Simulation summary

## LaIn2BiTe4 in P2/m
DFT (PBEsol) results
volume: 33.6 Å³/atom

## TlIrCrO6 in P312
r2SCAN meta-GGA results
remark: doubtful
volume: 11.9 Å³/atom

## NaRuFeP2 in I-4m2
WC results
volume: 14.5 Å³/atom

## Ca3Ti2O7 in Cmc21, at 5 GPa
rigid-ion Morse (force field) results
volume: 11.6 Å³/atom

## CoAgSn6 in R-3
optPBE-vdW results
volume: 25.4 Å³/atom

## C8H12O4 in P-1, at 8 GPa
rVV10 results
volume: 6.5 Å³/atom
experimental value: C8H12O4 (P-1) at ambient pressure: volume = 8.83 Å³/atom (296 K, diffraction)

## IrRu3 in Pm-3m
r2SCAN+rVV10 results
volume: 13.7 Å³/atom

## V5S4 in I4/m, -1.2% biaxial strain in the (100) plane
DFT (PBEsol) results
volume: 13.5 Å³/atom
experimental value: unstrained V5S4 (I4/m): volume = 14.47 Å³/atom (diffraction)

## Ag2ZnSiS4 in Pc
HSE06 hybrid DFT results
volume: 21.1 Å³/atom

## Ag2AlGaSSe3 in P1
r2SCAN meta-GGA results
volume: 23.8 Å³/atom

## Sn7S2Se2Te3 in R-3m, +1.2% biaxial strain in the (0001) plane
SG4 results
volume: 27.2 Å³/atom

## PbSi5Ge6 in P3m1, at 1.5 GPa
r2SCAN meta-GGA results
volume: 22.3 Å³/atom

## Rb2TeAt6 in I4/m
HSE06 hybrid DFT results
volume: 48.4 Å³/atom

## Pt2In in P63/mmc, +2% biaxial strain in the (0001) plane
WC results
volume: 17.4 Å³/atom

## Mn2CrIr2CuGa2 in P-4m2
MACE-MPA-0 (machine-learned potential) results
volume: 13.8 Å³/atom

## CSi7 in P-4m2, +1.5% uniaxial strain along [110]
MACE-MPA-0 (machine-learned potential) results
volume: 17.6 Å³/atom

## half-Heusler TiNiGe in F-43m, +0.8% uniaxial strain along [111]
SCAN results
volume: 14.6 Å³/atom

## Y3Sc2SiTe5 in C2/m
DFT (PBEsol) results
volume: 28.4 Å³/atom

## Sr4Ga3Si in Pmm2
r2SCAN meta-GGA results
volume: 30.3 Å³/atom

## TiTaCo6 in Fm-3m
vdW-DF2 results
volume: 12.5 Å³/atom

## SrPdAl3 in I4mm
r2SCAN+rVV10+SOC results
volume: 20.7 Å³/atom

## LaAuO2 in Pnnm
CHGNet 0.3.0 (machine-learned potential) results
volume: 18.2 Å³/atom

## USbS in I4/mmm
N12 results
volume: 22.2 Å³/atom

## TiZr2S5Se in Cm, -1.5% biaxial strain in the (001) plane
rev-vdW-DF2 results
volume: 21.3 Å³/atom

## C2H18CdN2O12S2 in P-1, at 1 GPa
r2SCAN+rVV10+SOC results
volume: 8.5 Å³/atom
experimental value: C2H18CdN2O12S2 (P-1) at ambient pressure: volume = 9.09 Å³/atom (293 K, diffraction)

## wurtzite boron monophosphide in P63mc
mBEEF results
volume: 11.5 Å³/atom
experimental value: BP (F-43m): volume = 11.77 Å³/atom (diffraction)

## Cs2HAuBr6 in I4/mmm
HSE06 hybrid DFT results
volume: 35.2 Å³/atom

## ScPd6Sb in P4/mmm, +2.4% biaxial strain in the (100) plane
r2SCAN meta-GGA results
volume: 16.4 Å³/atom

## Pb2CdZnSe4 in Pm
DFT (PBEsol) results
volume: 30.4 Å³/atom

## Ti3Sn in Pm-3m, +1.2% biaxial strain in the (110) plane
HSE06 hybrid DFT results
volume: 18.1 Å³/atom

## Sc4AlSiNO8 in P21/c
MACE-MPA-0 (machine-learned potential) results
volume: 11.7 Å³/atom

## BaSBr in C2/m
PET-MAD-S 1.6 (machine-learned potential) results
volume: 34.2 Å³/atom